Within PBE+D3(BJ), ordered Al₀.₇₅Ga₀.₂₅As (P4̄3m) (-2.25% biaxial strain parallel to (111)) is found to have a mean atomic volume of 22 Å3/atom.
ordered W₀.₂₅Mo₀.₇₅Se₂ (Imm2) (+0.8% biaxial strain parallel to (010)) was studied in PBE+D3(BJ), where its mean atomic volume equals 20 Å3/atom.
Within PBE+D3(BJ), MoReS₂Se₂ (P6̄m2) is found to have a mean atomic volume of 18 Å3/atom.
Within PET-MAD-S 1.6 (machine-learned potential), Pb5CdTe6 (C2/m) (+1% uniaxial strain along [100]) is found to have a mean atomic volume of 34 Å3/atom.
Experiment gives unstrained SiC (8-layer polytype, P63mc) a volume of 10.34 Å³/atom (diffraction). 8H-carborundum (P6₃mc) (under uniaxial strain of +1.6% in the [11̄00] direction) was studied in PET-MAD-S 1.6+D3(BJ) (machine-learned potential), where its mean atomic volume equals 10 Å3/atom.
Within r2SCAN meta-GGA, Ba₂ZrSnO₆ (Fm3̄m) is found to have a mean atomic volume of 14 Å3/atom.
Y₂Pd₂SiTe (R3m) was studied in DFT (PBEsol), where its mean atomic volume equals 22 Å3/atom.
ordered SnPtS₃.₅Se₀.₅ (Cm) was studied in SevenNet-l3i5+D3(BJ) (machine-learned potential), where its mean atomic volume equals 21 Å3/atom.
MgNi₃O₄ (R3̄m) (-2.4% biaxial strain parallel to (112̄0)) was studied in PET-OMat-S (machine-learned potential), where its mean atomic volume equals 9 Å3/atom.
Experimentally, LiTaO3 (R3c) has a volume of 10.56 Å³/atom (diffraction). LiTaO3 (Pnma) was studied in DFT (PBEsol), where its mean atomic volume equals 10 Å3/atom.
ordered InAl₀.₅Ga₀.₅O₃ (R3) (+2% biaxial strain parallel to (0001)) was studied in PET-OMat-S (machine-learned potential), where its mean atomic volume equals 11 Å3/atom.
In experiments on MnCO3 (R-3c), the volume is 10.28 Å³/atom (diffraction). rhodochrosite (MnCO3) (R-3c) was studied in DFT (PBEsol) (remark: not the ground state), where its mean atomic volume equals 10 Å3/atom.